{"compound": "ordered GaP0.2As0.8", "space_group": "Cm", "method": "DFT (PBE)", "calculated largest spacing between adjacent energy levels near the Fermi level [eV]": 0.749, "calculated energy gap between occupied and unoccupied states [eV]": 0.749, "expt.": "GaP0.2As0.8 (alloy, F-43m): band gap = 1.67 eV (polycrystal, 1e+17 carriers per cm³, 300 K, direct, electroreflectance)"}
{"compound": "Mo5W(100) slab", "space_group": "P2/m", "system": "10.8 Å thick film", "method": "DFT (PBEsol)", "electron work function [eV]": 4.08}
{"compound": "ilmenite-type LiNbO3", "space_group": "R-3", "system": "neutral Nb vacancy, 40-atom cell, from the pure elements", "method": "DFT (PBEsol)", "energy of formation [eV]": 16.63}
{"compound": "NbAs2", "space_group": "C2/m", "system": "(100) surface, 16.4 Å film", "method": "DFT (PBE)", "specific surface energy [J/m^2]": 1.41}
{"compound": "Al5As6Ga", "space_group": "P3m1", "system": "neutral As vacancy defect (VAs) (site 6 of 6), calculated in a cell of 36 atoms", "method": "DFT (PBEsol)", "remark": "doubtful", "net spin magnetic moment per cell [μ_B]": 0.250, "largest on-site spin moment [μ_B]": 0.016}
{"compound": "MoSe3TaTe", "space_group": "P3m1", "system": "neutral Mo on the Se site (MoSe) (site 2 of 3), 24-atom host supercell, chemical potentials taken from the elemental phases", "method": "PET-OMat-S (machine-learned potential)", "remark": "doubtful: it includes the strain energy of another functional's geometry", "energy of formation [eV]": 3.97}
{"compound": "AlNi", "space_group": "R-3m", "method": "r2SCAN meta-GGA", "DOS near EF (about ±0.2 eV) [states/eV per atom]": 0.386, "Fermi velocity averaged over the Fermi surface [10⁵ m/s]": 6.569}
{"compound": "CrSBr", "space_group": "Pmmn", "method": "HSE06 hybrid DFT", "net magnetic moment μ [Bohr magnetons per atom]": 1.00, "expt.": "saturation moment per atom = 0.9167 μB (orthorhombic layered van der Waals, single crystal, in a saturating field, magnetization)"}
{"compound": "α-quartz GeO2(0001) slab", "space_group": "P3221", "system": "5.8 Å thick film", "method": "DFT-LDA", "VBM depth below vacuum [eV]": 8.49}
{"compound": "AsMoP", "space_group": "Cm", "method": "DFT (PBEsol)", "DOS near EF (about ±0.4 eV) [states/eV per atom]": 0.326, "mixing energy relative to MoP2 and MoAs2 in the C2/m structure [meV atom⁻¹]": 24.32}
{"compound": "ζ-Fe2N-type CW2", "method": "PET-OMat-S (machine-learned potential)", "formation energy per atom [eV/atom]": -0.04, "expt.": "CW2 (hexagonal): formation enthalpy = -0.0912 eV/atom (298 K)"}
{"compound": "ScInAl2O6", "space_group": "Cm", "method": "DFT (PBEsol)", "remark": "doubtful: the cell and its end members may not have kept one structure", "mixing energy relative to InAlO3 and ScAlO3 in the Cm structure [meV atom⁻¹]": 27.60}
{"compound": "CSn", "space_group": "P63mc", "system": "B substitutional on C (BC) (site 2 of 2), 25% B doping", "method": "PBE+D3(BJ)", "calculated energy gap between occupied and unoccupied states [eV]": 0.000}
{"compound": "Sr2Ca2AsPBr2", "space_group": "I4/mmm", "method": "DFT (PBEsol)", "density [g/cm^3]": 3.884, "average nearest-neighbour interatomic distance [angstrom]": 2.991, "lattice parameter a [angstrom]": 6.086, "lattice constant c [angstrom]": 12.03, "mean nearest-neighbour (NN) distance of arsenic for a coordination number of 6 [angstrom]": 3.050, "mean nearest-neighbour (NN) distance of phosphorus for a coordination number of 6 [angstrom]": 3.012}
{"compound": "scheelite CaO4W(001) slab", "system": "5.8 Å thick film", "method": "DFT (PBE)", "specific surface energy [J/m^2]": 0.38}
{"compound": "MoNW(110) slab", "space_group": "I41md", "system": "4.5 Å thick film", "method": "WC", "remark": "doubtful: it includes the strain energy of another functional's geometry", "specific surface energy [J/m^2]": 3.05}
{"compound": "O4ScTa(100) slab", "space_group": "Cmmm", "system": "13.3 Å thick film", "method": "PBE0", "VBM depth below vacuum [eV]": 8.17}
{"compound": "vacancy-ordered double perovskite Cl6Cs2Te(111) slab", "system": "18.1 Å thick film", "method": "HSE06@PBE", "calculated direct band gap [eV]": 3.553}
{"compound": "Ru3PtO8", "space_group": "Cmmm", "system": "N substituting for O (site 2 of 3), 12.5% N", "method": "DFT-LDA", "remark": "doubtful: the average over energy may be far from the value at the Fermi level itself, and can even change the other way", "DOS near EF (about ±0.4 eV) [states/eV per atom]": 0.531}
{"compound": "CuO2Sn", "space_group": "P4mm", "system": "2D slab, number of layers: 1", "method": "rev-vdW-DF2", "average nearest-neighbour interatomic distance [angstrom]": 2.018, "thickness excluding van der Waals radii [angstrom]": 1.558, "lattice parameter a [angstrom]": 3.812}
{"compound": "ordered Sc0.6Al0.4N", "space_group": "Immm", "method": "DFT-LDA", "CBM effective mass [m0]": 0.29}
{"compound": "Mo2Si6W", "space_group": "C222", "method": "DFT (PBEsol)", "remark": "without LO-TO splitting", "ω_max(Γ) [1/cm]": 421}
{"compound": "Na2MnZnSb2", "space_group": "P-4m2", "system": "neutral Zn vacancy, 24-atom cell", "method": "DFT (PBE)", "average outward displacement of the defect's nearest neighbors [angstrom]": -0.056, "largest host-atom relaxation distance [angstrom]": 0.264}
{"compound": "GeO6Si2", "space_group": "C2", "system": "neutral native O interstitial (O(i)), 36-atom host supercell, chemical potentials taken from the elemental phases", "method": "r2SCAN meta-GGA", "remark": "doubtful: it includes the strain energy of another functional's geometry", "energy of formation [eV]": 1.91}